Calculated properties

Sr3CrMn2O9 (#160) | PBE+U | lattice constant a 5.525 Å | lattice constant c 21.22 Å
β-diplatinum silicide, +2.4% [0001] uniaxial strain | r2SCAN meta-GGA | lattice constant a 6.425 Å | lattice constant c 3.701 Å | density 15.75 g/cm³ | mean distance to the nearest neighbour 2.400 Å | shortest distance from Pt to its first shell of neighbours 2.355 Å | longest distance from Pt to its first shell of neighbours 2.880 Å [lab value: unstrained Pt2Si (Fe2P type, P-62m): a = 6.44, c = 3.573 Å; unstrained Pt2Si (β, Fe2P type, P-62m): density 16.271 g/cm³ (X-ray density)]
Pb3GeSi2N8 (#6) | PET-MAD-S 1.6 (machine-learned potential) | lowest optical phonon at the zone centre (negative if imaginary) -212.9 cm⁻¹
CsNa3Se6 (Cm) | DFT (PBEsol) | mean distance from the Na site to its first shell of neighbours 3.270 Å
TaMo5N6 (#156) | MACE-MPA-0 (machine-learned potential) | volume 12.1 Å³/atom
VSnS4 (#164), +1% [1-100] uniaxial strain | PBE+D3(BJ) | magnetic moment 0.17 μB/atom
CrSi2 (P6422), -2.4% uniaxial strain along [0001] | r2SCAN meta-GGA | calculated band gap 0.55 eV [lab value: unstrained CrSi2 (P6222): band gap 0.3 eV (approximate)]
WMoS2Se2 (#187) | PBE+D3(BJ) | volume 18.5 Å³/atom
ordered In1.5Al0.5O3 (#146) | DFT (PBEsol) (remark: doubtful) | hole mass (harmonic mean over directions) 2.429 m_e
Mg2ZnO3 (P-3m1), +2.4% biaxial strain in the (0001) plane | r2SCAN meta-GGA | volume 9.8 Å³/atom
ZrTa3Nb4N8 (P3m1), +1% biaxial strain in the (0001) plane | PET-MAD-S 1.6 (machine-learned potential) | energy relative to the unstrained cell 4.042 meV/atom | mean in-plane stress, positive in tension 5.906 GPa
4H-SiC (P63mc), -3.6% biaxial strain in the (0001) plane | GFN1-xTB (tight binding) | calculated smallest direct gap 2.980 eV [lab value: unstrained SiC (3C, F-43m): smallest direct gap 6.0 eV (298 K)]
sylvite (potassium chloride) | r2SCAN meta-GGA | volume 31.1 Å³/atom [lab value: volume 30.94 Å³/atom (diffraction)]
Sm2Fe4Co13 (#160) | DFT (PBE) | volume 13.0 Å³/atom
CaMgTi2P4 (P4/mmm) | MACE-MPA-0 (machine-learned potential) (remark: without LO-TO splitting) | highest zone-center phonon 422 cm-1
cubic calcium zirconate, under 4.5 GPa | r2SCAN meta-GGA (remark: without LO-TO splitting) | highest zone-center phonon 648 cm-1
AgInPt3O8 (#160) | MACE-MPA-0+D3(BJ) (machine-learned potential) | formation energy -0.78 eV/atom
Pd2Co2GeSi3 (Pm) | r2SCAN+rVV10 | density of states within about 0.2 eV of the Fermi level 0.307 states/eV per atom
ilmenite-type zinc metatitanate (#148), biaxially strained by +2.4% in the (11-20) plane | rigid-ion Morse (force field) | energy relative to the unstrained cell 10.53 meV/atom | mean in-plane stress, positive in tension 6.311 GPa
AuCu5Sn6 (#12), biaxially strained by -3% in the (010) plane | PET-OMat-S (machine-learned potential) | energy relative to the unstrained cell 9.409 meV/atom | mean in-plane stress, positive in tension -2.612 GPa
YInSiMoS8 (#119) | PET-MAD-S 1.6 (machine-learned potential) | volume 24.4 Å³/atom
ordered InP0.5Sb0.5 (#115) | DFT (PBE) | formation energy 0.14 eV/atom
RbFePBr (#9) | DFT (PBE) (remark: doubtful) | formation energy -0.47 eV/atom
Si2CGe (#25) | PBEsol+SOC | density of states within about 0.2 eV of the Fermi level 0.137 states/eV per atom
PbSiGe2 (#1), P1 site ordering, fraction of unlike pairs = 58% | revTPSS (remark: doubtful: it includes the strain energy of another functional's geometry) | energy relative to the Cm order 21.07 meV/atom
ordered PtSn0.5Si0.5 (#31) | r2SCAN meta-GGA | volume 17.3 Å³/atom
Zr2PbSi3 (#12) | DFT (PBE) | mean distance from the Pb site to its 8 nearest neighbours 2.980 Å
TlAlPAs (#156) | DFT (PBEsol) | formation energy -0.13 eV/atom
Fe3Co3Ni4 (P4mm), +2% uniaxial strain along [001], other dimensions held | SevenNet-0 (machine-learned potential) | energy relative to the unstrained cell 3.518 meV/atom | uniaxial stress, positive in tension 5.102 GPa
In6AlGaS8 (#38), biaxially strained by -1.2% in the (010) plane | HSE06@PBE | calculated smallest direct gap 1.443 eV
ordered Sc0.5In0.5N (#166) | WC | hole mass (harmonic mean over directions) 0.414 m_e
Mn2GeMoO7 (Cm), -3% biaxial strain in the (001) plane, other dimensions held | PET-OMat-S (machine-learned potential) | energy relative to the unstrained cell 19.08 meV/atom | mean in-plane stress, positive in tension -7.859 GPa